Computed values

1. HgAl9 (space group P4/nmm), non-spin-polarized: r2SCAN meta-GGA calculated band gap 0.0 eV
2. PbNb2Mo4S12 (space group Pnnm): r2SCAN+rVV10 calculated band gap 0.9 eV
3. CaTi2O5 (space group Cmcm): HSE06 hybrid DFT calculated band gap 4.4 eV
4. YAsP4 (space group P21/m): HSE06 hybrid DFT calculated band gap 0.8 eV
5. CuGa5O8 (space group F-43m): HSE06 hybrid DFT calculated band gap 0.3 eV
6. Ti6N (space group P-31m): r2SCAN meta-GGA calculated band gap 0.0 eV
7. BiAl(AsO3)(BO3) (space group P21): r2SCAN meta-GGA calculated band gap 4.0 eV
8. RbPbLaF6 (space group Imm2): r2SCAN+U calculated band gap 5.7 eV
9. NaSnP (space group P3m1): HSE06 hybrid DFT calculated band gap 1.1 eV; vs experiment: NaSnP (P63mc): band gap 0.95 eV (powder, diffuse reflectance)
10. InBO3 (space group C2/c): G0W0 with spin-orbit coupling calculated band gap 5.1 eV; vs experiment: InBO3 (R-3c): band gap 5.4 eV (powder)
11. Rb2SnTe3 (space group P-1): HSE06 hybrid DFT calculated band gap 1.8 eV
12. Mg2CdBe2Te5 (space group Cc): HSE06 hybrid DFT calculated band gap 3.1 eV
13. Zn2SiO4 phase IV: HSE06 hybrid DFT calculated band gap 4.6 eV; vs experiment: Zn2SiO4 (willemite, R-3): band gap 5.4 eV
14. NaLa3O5 (space group R-3m): r2SCAN meta-GGA calculated band gap 4.1 eV
15. Ac2MgHfO6 (space group R-3): PBE0 calculated band gap 7.1 eV
16. Hf4Ta2TlB8Bi (space group C2/c): r2SCAN meta-GGA calculated band gap 0.0 eV